We ran PET-OMat-S (machine-learned potential) on FePt₂Mn intermetallic (No. 47) (-3% uniaxial deformation along [010]) and found that its volume is 13.0 Å³/atom.
When B2 TiCo (Pm-3m) is calculated with DFT-LDA (remark: doubtful), the mean density of states in a window of roughly ±0.2 eV centred on EF is 1.300 states/eV per atom and the mean carrier speed at the Fermi energy is 3.388 10⁵ m/s.
We ran DFT (PBE) on Co₄Hf₄Si₇ (cobalt hafnium silicide) (No. 139) (under biaxial strain of +3% in the (001) plane, other dimensions fixed) and found that its mean density of states in a window of roughly ±0.4 eV centred on EF is 0.494 states/eV per atom, its E_strained − E_unstrained is 33.67 meV atom⁻¹ and its mean in-plane stress σ∥ (positive = tensile) is 12.21 GPa.
In experiments on SrO (Fm-3m), the volume is 17.01 Å³/atom (diffraction). When SrO (strontium oxide) (No. 129) is calculated with MACE-MPA-0 (machine-learned potential), the volume is 18.5 Å³/atom.